DFT results

[QSGW] orthorhombic Ba4MgO8Te [#65]: lowest direct quasiparticle bandgap at the QSGW level = 5.71 eV
[r2SCAN] monoclinic Ca4Nb2O9 [#14]: bulk modulus B = 136 GPa
[r2SCAN+U] monoclinic CuIn11O48W12 [#8]: V/N = 12.0 Å3/atom
[r2SCAN] cubic Pd27Sn27Zr26 [#216]: elastic shear modulus = 54 GPa, Young's modulus E = 140 GPa
[r2SCAN] Co3FeN4 [P-43m], (111) surface: E_surf = 1.34 J m-2
[optB86b-vdW] triclinic Au7CuO24Se8 [#2]: volumetric mass density = 6.54 g/cm^3
[r2SCAN] rhombohedral AuPdY3 [#146]: magnetization M = 0.00 μ_B/atom
[r2SCAN] MnSi2 [P4/mmm]: ΔEf = -0.19 eV/atom
[r2SCAN+rVV10] trigonal ordered Cs0.5Rb0.5Ni6In7 [#164]: ΔEf = -0.21 eV/atom
[r2SCAN+rVV10] Rb3LiHf11Te24 [P-1], (001) surface: E_surf = 0.12 J m-2
[r2SCAN] orthorhombic CO2Sc3 [#71], face: (0 0 1): surface energy γ of the (001) face with its energetically favored termination = 1.35 J m-2, work function Φ of the (001) surface (lowest-energy termination) = 1.65 eV
[r2SCAN+rVV10] monoclinic Bi2O4Sr [#12]: volumetric mass density = 7.61 g/cm^3, E_compound − E_competing phases = -24 meV atom⁻¹, cohesive energy = 4.54 eV/atom; vs observed: density = 7.392 g/cm³ (from XRD lattice parameters)
[r2SCAN+rVV10] tetragonal BaLa2Te5Zn [#140]: elastic shear modulus = 21 GPa, Young's modulus E = 55 GPa
[the study of adsorption in BEEF-vdW (on RPBE's structures)] orthorhombic CGa2Ni5(001) [#35], slab: large: σ(E_ads) of COOH from the BEEF-vdW ensemble = 0.23 eV, σ(E_ads) of HCOO from the BEEF-vdW ensemble = 0.31 eV, BEEF-vdW ensemble standard deviation of E_ads(COOH) − E_ads(HCOO) = 0.21 eV
[PBE0] tetragonal GaO4Ta [#109]: theoretical bandgap energy = 4.84 eV; vs observed: GaO4Ta (P2/c): band gap = 4.61 eV (powder, diffuse reflectance)
[HSE06] monoclinic AgCuGa2Se2Te2 [#5]: theoretical bandgap energy = 1.19 eV
[DD-r2SCANH with spin-orbit coupling] Sn2(BF4)F3 [Pnma]: theoretical bandgap energy = 7.21 eV
[r2SCAN] hexagonal Ba4Eu4O15PtZn3 [#186]: volumetric mass density = 7.50 g/cm^3, E_compound − E_competing phases = 7 meV atom⁻¹, cohesive energy = 5.08 eV/atom
[HSE06] hexagonal Ca2O3Zr [#194]: theoretical direct band gap = 1.23 eV, theoretical fundamental gap including spin–orbit effects = 1.14 eV
[HSE06] orthorhombic CdO3Zn2 [#36]: theoretical bandgap energy = 1.87 eV
[r2SCAN] orthorhombic AgBiY5Zn [#69]: ΔEf = -0.48 eV/atom
[r2SCAN] Be2GaGeSiN5 [C2221], (051) surface: E_surf = 2.40 J m-2
[r2SCAN] hexagonal BLaPd4(10-12) [#191]: work function = 3.97 eV
[r2SCAN] CoPt2Sn3 [P63/mmc], (11-20) surface: E_surf = 1.18 J m-2